Simulation summary

LDA gives CaPtCuSi2 (I-4m2) a volume of 16 Å³ per atom. PET-OMAD-S+D3(BJ) (machine-learned potential) predicts that monoclinic BaSiP2O8 (C2/m) (ε_[010] = -2%, uniaxial) has a volume of 12 Å³ per atom. AM05 predicts that Sn3Pb3S2Se4 (C2) (+1% biaxial strain in the (010) plane) has a volume of 27 Å³ per atom. LDA gives hexagonal Ag2Te (silver telluride) (P63/mmc) a volume of 21 Å³ per atom. In experiments on Ag2Te (P21/c), the volume is 22.58 Å³/atom (295 K, diffraction).